| Crystal | Symmetry | Case | Theory | Remark | Result | measured |
|---|---|---|---|---|---|---|
| ordered PbS$_{0.5}$Se$_{0.25}$Te$_{0.25}$ | #10 | -1% (001) biaxial strain | PBE | - | calculated band gap E$_{g}$ 0.19 eV | - |
| wurtzite GaP | P63mc | +1% biaxial strain in the (0001) plane | GW (G0W0@PBE) | - | calculated minimum direct energy gap 1.721 eV | GaP (wurtzite, P63mc): band gap = 2.13 eV (nanostructure, 4 K) |
| ordered W$_{0.5}$Mo$_{0.5}$SSe | #8 | biaxially strained by +1.5% in the (100) plane, cell otherwise fixed | GFN1-xTB (tight binding) | doubtful: it relaxed to a cell whose proportions differ from the given one's by over 8% | calculated band gap E$_{g}$ 1.10 eV | W0.5Mo0.5SSe (alloy, P63/mmc): optical gap = 1.74 eV (nanostructure, UV-Vis absorbance) |
| HfSTe | - | isolated sheet, biaxial strain ε$_{∥}$ = +1.5% | PBE | without LO-TO splitting | highest-frequency Γ mode without LO–TO splitting 288 cm⁻¹ | - |
| Cr$_{2}$FeRuN | #123 | -1% (110) biaxial strain | r²SCAN+rVV10 | - | electronic density of states near the Fermi level (within about 0.2 eV) 1.087 states/eV per atom | - |
| Ta$_{6}$NbC$_{7}$ | #166 | +2% (0001) biaxial strain | PBEsol | - | lattice parameter a 3.206 Å; length of lattice vector c 53.10 Å; theoretical density 13.31 g/cm³; mean distance to the closest neighbouring atom 2.238 Å; shortest Ta–neighbor distance in the first coordination shell 2.230 Å; longest Ta–neighbour distance in the first coordination sphere 2.245 Å | - |
| Sc2GaAlO6 | Cm | -0.75% uniaxial strain along [100] | optB88-vdW | - | conduction-band effective mass 0.60 m_e | - |
| Al2Ga2P3As | Pm | +0.8% uniaxial strain along [100] | PET-OMAD-S (machine-learned potential) | - | V/N 21.0 Å³/atom | - |
| WS$_{3}$ | #130 | - | revTPSS | - | calculated band gap E$_{g}$ 1.01 eV | - |
| ordered Mg$_{0.5}$Zn$_{0.5}$O | #156 | ordered P3m1 structure with 17% unlike-atom pairs | rigid-ion Morse (force field) | - | V/N 11.8 Å³/atom | - |
| ordered AlP$_{0.5}$Sb$_{0.5}$ | #160 | at 8 GPa | PET-OMat-S (machine-learned potential) | without LO-TO splitting | highest-frequency Γ mode without LO–TO splitting 456 cm⁻¹ | - |
| Pb$_{3}$ZrTi$_{2}$O$_{9}$ | #6 | +3.6% (001) biaxial strain | PBEsol | doubtful | conduction-band effective mass 1.06 m_e | - |
| ordered W$_{0.5}$Mo$_{0.5}$Se$_{0.5}$Te$_{1.5}$ | #156 | -2.4% (0001) biaxial strain | HSE06 | - | calculated minimum direct energy gap 1.387 eV | - |
| LiAlNb$_{2}$O$_{6}$ | #25 | at 6 GPa | r2SCAN | - | lattice parameter a 2.935 Å; unit-cell parameter b 9.438 Å; length of lattice vector c 3.961 Å; theoretical density 4.778 g/cm³; mean distance to the closest neighbouring atom 1.842 Å; shortest Li–neighbor distance in the first coordination shell 2.150 Å | - |
| ordered Zr$_{0.5}$Ti$_{1.5}$Te$_{2}$P | - | isolated sheet, biaxial strain ε$_{∥}$ = +1.5% | PBEsol | - | calculated band gap E$_{g}$ 0.00 eV | - |
| ordered Ba$_{0.5}$Ca$_{0.5}$ZrO$_{3}$ | #38 | - | PBEsol | - | conduction-band effective mass 0.74 m_e | - |
| Te | #12 | - | LDA | doubtful: it includes the strain energy of another functional's geometry | energy difference ΔE with respect to the P3121 phase 18.20 meV per atom | - |
| Ag8SeS3 | Pm-3m | - | PBE | - | theoretical density 6.943 g/cm³; mean distance to the closest neighbouring atom 2.709 Å; lattice parameter a 6.285 Å; mean bond length between the Ag site and its 10 nearest neighbours 2.974 Å | - |
| SnO$_{2}$ | - | isolated sheet | LDA | - | ionization potential (IP) 8.67 eV | - |
| GeHf$_{2}$O$_{6}$ | #21 | -2% (100) biaxial strain | PBE | - | V/N 22.3 Å³/atom | - |
| zinc-blende Si$_{0.5}$Ge$_{0.5}$ | - | - | GW (G0W0@LDA) | - | calculated band gap E$_{g}$ 0.97 eV | Si0.5Ge0.5 (alloy, amorphous): optical gap = 1.45 eV (film, hydrogenated a-Si,Ge:H, about 50 at.% Ge, glow discharge, Tauc plot) |
| Zn$_{2}$PBr | - | isolated sheet, uniaxial Δa/a$_{0}$ = +1.5%, with a the shortest lattice vector | PBEsol | - | mean distance to the closest neighbouring atom 2.350 Å; geometric thickness (center to center of the outermost atoms) 3.615 Å; shortest P–neighbor distance in the first coordination shell 2.249 Å; longest P–neighbour distance in the first coordination sphere 2.298 Å; in-plane transverse strain -0.702 % | - |
| HfPtS$_{4}$ | #10 | biaxially strained by +1.6% in the (001) plane, cell otherwise fixed | PBEsol | doubtful: the k-points may have missed a band edge, or a crossing of bands | conduction-band effective mass 0.44 m_e | - |
| w-BN | #186 | biaxially strained by -3% in the (10$\bar{1}$0) plane, cell otherwise fixed | PET-OMAD-S (machine-learned potential) | without LO-TO splitting | highest-frequency Γ mode without LO–TO splitting 1172 cm⁻¹ | unstrained BN (hexagonal layered (h-BN), P63/mmc): highest zone-centre phonon = 1365 cm⁻¹ (powder, Raman spectroscopy) |